Calculated properties

Q: What does DFT (PBE) give for O'3-sodium nickel oxide (remark: not the ground state)?
A: The maximum spin magnetic moment on a single atom is 0.689 μB.
Experiment gives it an ordered moment of 1 μB (monoclinic Jahn-Teller distorted layered structure, powder, for Ni, neutron diffraction).

Q: What does SevenNet-0 (machine-learned potential) give for rhombohedral GaZnInO4 (R3m)?
A: The frequency of the lowest Γ-point optical mode (negative values denote imaginary frequencies) is 81.70 cm-1.

Q: What does PET-OMAD-S+D3(BJ) (machine-learned potential) give for monoclinic In2Al5PAs6 (Cm)?
A: The G_VRH is 32.71 GPa, the Young's modulus (Voigt–Reuss–Hill average) is 84.93 GPa, the VRH Poisson's ratio is 0.298, the theoretical Vickers hardness (Hv, empirical model) is 4.938 GPa, the longitudinal sound velocity vl (polycrystalline) is 5.132 km s⁻¹ and the transverse wave speed cT in a polycrystalline solid is 2.751 km s⁻¹.

Task: estimate the MACE-MPA-0 (machine-learned potential) result for orthorhombic CFTS (Fmm2) (shear strain of +2.25% between the [010] and [100] directions).
Answer: strain energy 0.445 meV/atom and shear stress σs 0.315 GPa

Task: estimate the HSE06@PBE result for monoclinic InBN2 (Cm).
Answer: calculated E_gap 1.9 eV

Task: estimate the MACE-MPA-0 (machine-learned potential) result for monoclinic ZrGeSiN4 (Pm) (remark: without LO-TO splitting).
Answer: maximum zone-center phonon frequency (no LO-TO splitting) 772 cm-1

Task: estimate the PBEsol+D3 result for trigonal BaCd2P2 (P-3m1).
Answer: calculated E_gap 0.6 eV
In the lab, it shows a band gap of 1.51 eV (extrapolated with Varshni's formula, for 0 K, by photoluminescence).

Q: What does Stillinger-Weber (force field) give for orthorhombic Hg2ZnTe3 (Imm2) (biaxial ε∥ = +0.75%, (010) plane) (remark: without LO-TO splitting)?
A: The maximum zone-center phonon frequency (no LO-TO splitting) is 257 cm-1.